Ti2CS (space group R3m), on the lattice of Hf2CS
functional: WC
remark: doubtful: the average over energy may be far from the value at the Fermi level itself, and can even change the other way
DOS near E_F (about ±0.2 eV): 0.263 states/eV per atom

In3AlSe6 (space group R3), +1.5% biaxial strain in the (0001) plane
functional: SevenNet-0 (machine-learned potential)
atomic volume: 25.6 Å³ per atom

In3GaN3Sb (space group R3m)
functional: HSE
heat of formation: 0.16 eV per atom

LaGeN2F (space group Cmcm), -2.4% uniaxial strain along [100]
functional: HSE
theoretical band gap: 2.65 eV

MgCd2O3 (space group P-3m1)
functional: M08-HX
theoretical band gap: 5.29 eV

Ti2HfSn (space group Cmcm), on the lattice of Ti2TaSn
functional: r2SCAN+SOC
theoretical band gap: 0.00 eV

ZrSn2S3Se3 (space group P3m1), +1.5% uniaxial strain along [11-20], other dimensions held
functional: r2SCAN+D3(BJ)
E(ε) − E(0): 2.071 meV per atom
axial stress under uniaxial loading (tensile positive): 1.778 GPa

Li2CaCl2Br2 (space group Cmmm)
functional: r²SCAN
effective mass of electrons: 0.77 m_0

In3Al2GaSb6 (space group P31m), +1.5% biaxial strain in the (0001) plane
functional: GGA-PBEsol
lowest optical phonon frequency at Γ (imaginary shown as negative): 33.91 cm^-1

ScAlN2 (space group I4_1/amd), -3% biaxial strain in the (110) plane
functional: GGA-PBEsol
lowest optical phonon frequency at Γ (imaginary shown as negative): 142.8 cm^-1

Ag2CdI4 (space group I-42m), +2.4% biaxial strain in the (100) plane
functional: r²SCAN
atomic volume: 39.1 Å³ per atom

Ba3HfTiSnO9 (space group P3m1)
functional: HISS+SOC
remark: doubtful: it includes the strain energy of another functional's geometry
ΔH_mix relative to Ba3HfSn2O9 (P-3m1) and Ba3HfTi2O9 (P-3m1): -1.088 meV per atom

Ti4CuAgAl6 (space group C2/m)
functional: EAM (force field)
remark: doubtful: it relaxed to a cell whose proportions differ from the given one's by over 8%
Hill-averaged shear modulus G_H: 25.80 GPa
VRH-averaged elastic modulus E: 68.85 GPa
highest Γ-point phonon frequency of the simulation cell: 304.6 cm^-1
ΔH_mix relative to Ti2AgAl3 (Cmmm) and Ti2CuAl3 (Cmmm): 3.077 meV per atom
ν_VRH: 0.334
speed of sound (longitudinal, polycrystalline): 4.912 km/s

PbMg2SeTe2 (space group Cm)
functional: MACE-MPA-0 (machine-learned potential)
Hill-averaged shear modulus G_H: 4.58 GPa
VRH-averaged elastic modulus E: 13.09 GPa
ν_VRH: 0.429
speed of sound (longitudinal, polycrystalline): 2.835 km/s
polycrystalline transverse sound velocity: 1.001 km/s
Debye temperature derived from elastic moduli: 102.8 K

TmBi2O4I (space group P4/mmm)
functional: HSEsol
remark: doubtful
theoretical band gap: 2.25 eV

Zr2O (space group P-3m1)
functional: LDA
atomic volume: 15.4 Å³ per atom

Cu3In (space group Pm-3m)
functional: r²SCAN
heat of formation: 0.03 eV per atom

Rb2InBiI6 (space group R-3)
functional: r²SCAN
remark: doubtful
relative permittivity ε_r (electronic contribution, averaged over directions): 5.663
long-wavelength index of refraction (isotropic average): 2.380

YHBrI (space group P6_3mc)
functional: rev-vdW-DF2
theoretical band gap: 3.07 eV

FeSi (space group Pm-3m), at 6 GPa
functional: PET-OMAD-S (machine-learned potential)
remark: without LO-TO splitting
highest phonon wavenumber at q = 0 (without LO–TO splitting): 344 cm^-1
experiment: FeSi (cubic B20, P213) at ambient pressure: highest zone-centre phonon = 436 cm⁻¹ (Raman scattering)

Ti2CAs (space group P6_3/mmc)
functional: rev-vdW-DF2
atomic volume: 13.3 Å³ per atom

LaPdAu2 (space group R3m)
functional: optB88-vdW
heat of formation: -0.72 eV per atom

Li2Zn3Al (space group R-3m)
functional: HSE
atomic volume: 16.4 Å³ per atom

NbMo2Se2Te4 (space group P3m1), -4.5% biaxial strain in the (0001) plane, other dimensions held
functional: LDA
DOS near E_F (about ±0.2 eV): 0.390 states/eV per atom